Simulation summary

At the SevenNet-0 (machine-learned potential) level, the gold yttrium selenide AuYSe2 (P3m1) (remark: doubtful: it relaxed to a cell whose proportions differ from the given one's by over 8%) shows a lowest optical phonon at the zone centre (negative if imaginary) of 46.81 cm⁻¹.
According to PBEsol, Ca3CTe (Pm-3m) (remark: without LO-TO splitting) has a highest zone-center phonon frequency of 356 cm-1.
According to PBEsol, AlGa3PAs3 (R3m) (under biaxial strain of +2% in the (0001) plane, other dimensions fixed) has a mean distance to the nearest neighbour of 2.443 Å, a shortest distance from Ga to its first shell of neighbours of 2.371 Å and a longest distance from Ga to its first shell of neighbours of 2.477 Å.
According to PBE, the zirconium titanium oxide ZrTiO4 (P4/nbm) has a volume of 10.8 Å³/atom.
At the PBEsol level, SiO2 (C2/c) ((001) biaxial strain, ε = -1.5%) (remark: doubtful) shows a hole mass (harmonic mean over directions) of 6.668 m_e.
At the PET-MAD-S 1.6 (machine-learned potential) level, ZrWTe8 (P422) (+1% biaxial strain in the (110) plane) shows an energy relative to the unstrained cell of 1.414 meV/atom and a mean in-plane stress, positive in tension of 0.700 GPa.
At the GW (G0W0 from PBE) level, WSSe (R3m) shows a theoretical smallest direct gap of 2.266 eV. In the lab, WSSe (alloy, P63/mmc) shows an optical gap of 1.77 eV (1 layer, micro-photoluminescence peak).
According to LDA, the Mn-Co-Ni compound Mn2CoNi (Pmmm) (remark: not the ground state) has a density of states within about 0.2 eV of the Fermi level of 1.692 states/eV per atom and a largest spin moment on one atom of 0.000 μB.
According to PBE, Al3As2PO12 (C2) (+0.8% uniaxial strain parallel to [001]) has a longest distance from O to its first shell of neighbours of 1.770 Å and a mean transverse strain of -0.184 %.
According to r2SCAN, Na2MnTiF8 (I-4) has a net magnetic moment of 0.42 μB/atom.
At the PBEsol level, the indium aluminum gallium phosphide In3AlGaP5 (Cm) shows a density of 4.267 g/cm³, a mean distance to the nearest neighbour of 2.417 Å, a lattice constant a of 20.94 Å, a lattice constant b of 4.030 Å, a lattice constant c of 5.713 Å and a β of the conventional cell of 105.8 °.
At the AM05 level, Pb2HfSnO6 (Pmm2) shows a theoretical smallest direct gap of 2.403 eV.
According to PET-OMat-S (machine-learned potential), the manganese cobalt germanide MnCoGe (P6_3/mmc) ((0001) biaxial strain, ε = -1%) has a volume of 12.2 Å³/atom.
At the LDA level, the hafnium vanadium platinum selenide HfVPtSe6 (P3m1) (remark: doubtful: it includes the strain energy of another functional's geometry) shows a formation energy of -0.76 eV/atom.
According to r²SCAN+rVV10, the lead oxide PbO (P4/nmm) has a density of 10.05 g/cm³, a mean distance to the nearest neighbour of 2.223 Å, a lattice constant a of 3.483 Å, a lattice constant c of 6.078 Å and a mean distance from the Pb site to its 4 nearest neighbours of 2.451 Å. When it is measured, the density is 9.14 g/cm³ (litharge, printed as specific gravity) and a = 3.97, c = 5 Å (PbO type).
According to LDA, the Mn-Fe-Co compound MnFe6Co (I4/mmm) has a net magnetic moment of 2.23 μB/atom.
At the PBEsol level, the iridium nickel germanide IrNiGe (P6_3/mmc) shows a lattice constant a of 4.169 Å, a lattice constant c of 5.262 Å, a density of 13.56 g/cm³ and a mean distance to the nearest neighbour of 2.482 Å.
According to PBEsol, Si2GeO6 (C2) ((001) biaxial strain, ε = +3.6%) (remark: doubtful) has a hole mass (harmonic mean over directions) of 3.184 m_e.
At the LDA level, Mn2TeSe (R-3m) (+4.5% shear deformation between [11-20] and [0001]) shows a theoretical band gap of 0.00 eV. As measured, Mn2TeSe (alloy, P63mc) has a band gap of 2.7 eV (film, UV-visible optical transmission).
At the optB88-vdW level, the lanthanum tungsten sulfide La2WS6 (R-3) (at a pressure of 4.5 GPa) shows a theoretical band gap of 0.00 eV.
According to HSE06, tetragonal SnSrO3 (I4/mcm) has a theoretical band gap of 3.08 eV. In the lab, SnSrO3 (Pnma) shows a band gap of 3.9 eV (powder, 295 K, UV-Vis-NIR reflectance).
At the PBE level, the tantalum niobium phosphide TaNbP2 (Imm2) (Imm2 ordering, 33% unlike pairs) shows a volume of 15.9 Å³/atom.
According to PBEsol, the lithium lanthanum tungsten selenide LiLaW2Se8 (I-4) has a formation energy of -0.53 eV/atom.
At the r2SCAN level, the ruthenium iridium silicide RuIrSi4 (P4/mmm) shows a density of states within about 0.2 eV of the Fermi level of 0.581 states/eV per atom.